{"formula": "Al3 In2 P5", "sg": "No. 44", "xc": "GGA-PBE", "theoretical smallest direct gap [eV]": 1.284}
{"formula": "Ge1 Hg1 Li2 O4", "sg": "No. 20", "case": "+3% uniaxial deformation along [010], cell otherwise fixed", "xc": "GGA-PBE", "energy relative to the unstrained cell [meV/atom]": 3.990, "uniaxial stress, positive in tension [GPa]": 3.160}
{"formula": "Ag2 Ga1 In1 Te4", "sg": "No. 42", "xc": "PET-OMAD-S (machine-learned potential)", "shear modulus (Hill average) [GPa]": 17.66, "Young's modulus (Hill average) [GPa]": 46.90, "Poisson's ratio (Hill average)": 0.328, "longitudinal speed of sound in a polycrystal [km/s]": 3.394, "transverse speed of sound in a polycrystal [km/s]": 1.718, "elastic Debye temperature [K]": 181.3}
{"formula": "Mg1 O3 Zn2", "sg": "No. 36", "experiment": "Mg1 O3 Zn2 (alloy, P63mc): band gap = 3.99 eV (film, optical transmission)", "xc": "HSE06@PBE", "theoretical band gap [eV]": 3.2}
{"formula": "YAl4BN6", "sg": "P3m1", "case": "at 6 GPa", "xc": "GGA-PBE", "lattice constant a [Å]": 3.112, "lattice constant c [Å]": 15.28, "density [g/cm³]": 3.778, "mean distance to the nearest neighbour [Å]": 1.837, "shortest distance from B to its first shell of neighbours [Å]": 1.499, "longest distance from B to its first shell of neighbours [Å]": 1.499}
{"formula": "GaInB2N4", "sg": "Cm", "xc": "GGA-PBEsol", "volume [Å³/atom]": 9}
{"formula": "Mo1 O12 Te3", "sg": "No. 148", "case": "+0.5% (0001) biaxial strain", "xc": "HSE06@PBE", "theoretical smallest direct gap [eV]": 3.164}
{"formula": "Co1 Pt1 Ru1 Si6", "sg": "No. 107", "xc": "PET-OMat-S (machine-learned potential)", "energy of formation [eV/atom]": -0.4}
{"formula": "Mo1 O3", "case": "2D sheet, ε_biax = -1.2% in plane", "xc": "HSE06@PBE", "theoretical band gap [eV]": 3.0}
{"formula": "Ga1 S2 Tl1", "case": "2D sheet, in the TlGaSe2 lattice", "xc": "GGA-PBEsol", "lowest optical phonon at the zone centre (negative if imaginary) [cm⁻¹]": 45.57}
{"formula": "cubic perovskite CaMoO3", "sg": "No. 221", "experiment": "CaMoO3 (perovskite type, Pnma): density = 5.171 g/cm³ (X-ray cell volume)", "xc": "GGA-PBEsol", "density [g/cm³]": 5.114, "mean distance to the nearest neighbour [Å]": 2.117, "lattice constant a [Å]": 3.909, "mean distance from the Ca site to its 12 nearest neighbours [Å]": 2.764}
{"formula": "Ag1 Al3 Ni2", "sg": "No. 10", "xc": "r²SCAN", "volume [Å³/atom]": 13}
{"formula": "alpha-Zr", "sg": "P63/mmc", "xc": "GGA-PBE", "density of states within about 0.2 eV of the Fermi level [states/eV per atom]": 1.002, "mean Fermi velocity [10⁵ m/s]": 3.377}
{"formula": "O6 Pb1 Sr1 Zr2", "sg": "No. 123", "xc": "SCAN", "volume [Å³/atom]": 14}
{"formula": "B5 N6 Sb1", "sg": "No. 8", "xc": "LDA", "hole mass (harmonic mean over directions) [m_e]": 1.257}
{"formula": "Hg2ZnTe3", "sg": "C2", "xc": "GGA-PBE", "shortest distance from Te to its first shell of neighbours [Å]": 2.685, "longest distance from Te to its first shell of neighbours [Å]": 2.765}
{"formula": "Nb1 O4 Ta1", "sg": "No. 65", "xc": "GGA-PBEsol", "lowest optical phonon at the zone centre (negative if imaginary) [cm⁻¹]": 103.0}
{"formula": "anti-ReO3 Cu3N", "case": "-3.6% uniaxial deformation along [001], cell otherwise fixed", "xc": "PET-MAD-S 1.6 (machine-learned potential)", "energy relative to the unstrained cell [meV/atom]": 17.33, "uniaxial stress, positive in tension [GPa]": -12.20}
{"formula": "Pd1 Pt1 Ru3 Si5", "sg": "No. 99", "xc": "r²SCAN", "energy of formation [eV/atom]": -0.4}
{"formula": "Ge4 K3 Li1", "sg": "No. 62", "xc": "GGA-PBEsol", "remark": "doubtful", "hole mass (harmonic mean over directions) [m_e]": 0.749}
{"formula": "Ge2 Ir1 Pt3 Si2", "sg": "No. 6", "case": "-1.5% (010) biaxial strain", "xc": "GGA-PBEsol", "volume [Å³/atom]": 15}
{"formula": "ZnO", "sg": "P42/mnm", "case": "at 3 GPa", "experiment": "ZnO (wurtzite, P63mc) at ambient pressure: band gap = 3.2 eV", "xc": "GGA-PBEsol", "theoretical band gap [eV]": 0.7}
{"formula": "Ca1 Cl6 Pb1 Sn1", "sg": "No. 149", "case": "+2.4% (0001) biaxial strain", "xc": "revTPSS", "theoretical smallest direct gap [eV]": 2.935}
{"formula": "Al2 Cr5 Ga11", "sg": "No. 38", "xc": "GGA-PBE", "energy of formation [eV/atom]": 0.0}
{"formula": "In3AlP4", "sg": "P3m1", "xc": "GGA-PBEsol", "volume [Å³/atom]": 24}
{"formula": "Ba1 O6 Sr1 Zr2", "sg": "No. 123", "case": "in the SrPbZr2O6 lattice", "xc": "mBJ", "theoretical band gap [eV]": 4.3}
{"formula": "stannite Cu2HgSiTe4", "sg": "I-42m", "xc": "PET-OMAD-S (machine-learned potential)", "volume [Å³/atom]": 28}
{"formula": "F2 Na4 Se2 Sr1", "sg": "No. 123", "xc": "PBE+D3(BJ)", "mean electron mass [m_e]": 0.42}
{"formula": "Li1 Nb1 O3", "sg": "No. 33", "case": "-1.2% (001) biaxial strain", "xc": "MACE-MPA-0+D3(BJ) (machine-learned potential)", "energy relative to the unstrained cell [meV/atom]": 1.870, "mean in-plane stress, positive in tension [GPa]": -2.324}
{"formula": "B4 N3 Sb1", "sg": "No. 215", "xc": "GGA-PBE", "density [g/cm³]": 4.851, "mean distance to the nearest neighbour [Å]": 1.765, "lattice constant a [Å]": 4.138, "mean distance from the N site to its 4 nearest neighbours [Å]": 1.727}
{"formula": "C2 Mo1 Si1", "sg": "No. 115", "case": "(001) plane strained biaxially by +3%, remaining dimensions unchanged", "xc": "WC", "density of states within about 0.2 eV of the Fermi level [states/eV per atom]": 0.659, "mean Fermi velocity [10⁵ m/s]": 3.998}
{"formula": "Cd4 S1 Se3", "sg": "No. 215", "xc": "GGA-PBE", "theoretical band gap [eV]": 0.6}